First-principles data

| Crystal | Symmetry | Case | measured | Theory | Remark | Result |
|---|---|---|---|---|---|---|
| Zr8O2N3 | C2/m | (20-1) surface | - | DFT (r2SCAN) | - | surface energy γ 1.69 J/m^2 |
| ThRu2B2 | Fddd | - | - | DFT (r2SCAN) | - | bulk modulus B0 203 GPa |
| MnAl31Bi16P16 | C2 | - | - | r²SCAN+rVV10 | the magnetic order is undecided | maximum atomic magnetic moment μ_max 3.96 μ_B; magnetisation μ0M 0.03 T; energy advantage of parallel spin alignment over the best alternative arrangement 1 meV per magnetic atom |
| Ag2HgGeSeS3 | Pmn21 | - | - | hybrid DFT (HSE06) | - | calculated minimum direct band gap 1.10 eV |
| YGaTeO6 | P-31c | start: r²SCAN | - | G0W0 from r²SCAN | - | minimum direct band gap Eg (G0W0 on r2SCAN) 6.17 eV; difference between the direct and fundamental band gaps (G0W0 from r2SCAN) 0.08 eV |
| TcPt8Ga7Sn8 | F-43m | ISPIN = 1 | - | DFT (r2SCAN) | - | atomic volume 19.8 Å3/atom |
| Ti2Ga3Al | Cmmm | - | - | DFT (r2SCAN) | - | atomic volume 15.4 Å3/atom |
| Cs2GeI4 | I4/mmm | - | - | r²SCAN+rVV10 | - | total magnetic moment per atom 0.00 Bohr magnetons per atom |
| InRuO4 | P2_1/c | - | - | DFT (r2SCAN) | - | mass density 6.61 g/cc; decomposition energy (negative if stable) 5 meV per atom; E_coh 4.71 eV per atom |
| Sc2IrO6 | P321 | (0001) surface | - | DFT (r2SCAN) | may be polar | surface energy γ 1.35 J/m^2 |
| Ca2CdP2 | Cmc2_1 | - | optical gap = 1.98 eV (at an unstated temperature, by optical measurements) | hybrid DFT (HSE06) | - | calculated electronic band gap 2.02 eV |
| ScMoSi | Pnma | - | - | r²SCAN, harmonic | - | r2SCAN frequency of the lowest optical mode at Γ (negative values denote imaginary frequencies) 139 cm-1; highest Γ-point phonon frequency without LO-TO splitting (r2SCAN) 393 cm-1; lowest r2SCAN phonon frequency at zone-boundary points q = G/2 (negative if imaginary) 78 cm-1; largest imaginary phonon frequency (r2SCAN, given as negative, 0 if none) 0 cm-1; maximum phonon frequency (r2SCAN) 395 cm-1; r²SCAN mean phonon frequency 247 cm-1 |